Hf24ZrSi7O64 in P-42m by r2SCAN → volume 10.6 Å^3/atom
Fe2O6W in Pbcn by r²SCAN+U → volume 10.6 Å^3/atom [experiment: volume = 10.59 Å³/atom (diffraction)]
RhH in Fm-3m by r2SCAN → volume 8.1 Å^3/atom
GeTe5Tl2 in P4/mbm by r²SCAN+rVV10 → volume 32.3 Å^3/atom
Cu3Hf3N in Fd-3m by r2SCAN → volume 14.4 Å^3/atom
Cu2CdSiTe2Se2 in C2 by r²SCAN+rVV10 → volume 24.7 Å^3/atom
CuZn2GaTe4 in I-4 by r2SCAN → volume 27.9 Å^3/atom
Na2O6TeZr in R-3 by r2SCAN → volume 12.0 Å^3/atom
BaPd2S4 in P21/m by r²SCAN+rVV10 → volume 22.0 Å^3/atom
monazite-type AsLaO4 in P21/c by r2SCAN → volume 13.9 Å^3/atom
AlB2Cr2 MAB phase by r2SCAN → volume 9.4 Å^3/atom
ScPtAl5 in P4/mmm by r2SCAN → volume 17.2 Å^3/atom
Sc2CoSi2 in C2/m by r2SCAN → volume 16.1 Å^3/atom
InSe8Sn6 in R-3 by r²SCAN+rVV10 → volume 29.0 Å^3/atom
Ac3Pt5 in P-62m by r2SCAN → volume 24.2 Å^3/atom
Pd9Ti2Y in P4/mmm by r2SCAN → volume 15.5 Å^3/atom